When Li2BeF4 (I-42m) is calculated with r2SCAN+rVV10, the modulus of rigidity is 16.4 GPa and the Young's modulus of elasticity is 43.9 GPa. When Sn₂SbTe₂ (I4/mmm, no. 139) is calculated with r2SCAN, the cell volume per atom is 32 Å3/atom. We ran HSE06 on LiMgVO₄ (Cmcm, no. 63) and found that its theoretical energy band gap is 5.1 eV. Measurements on it find a band gap of 3.43 eV (powder, UV-Vis diffuse reflectance). When pyrochlore Nd₂Zr₂O₇ is calculated with HSE06 (remark: 4f levels left out), the theoretical lowest direct bandgap is 5.17 eV.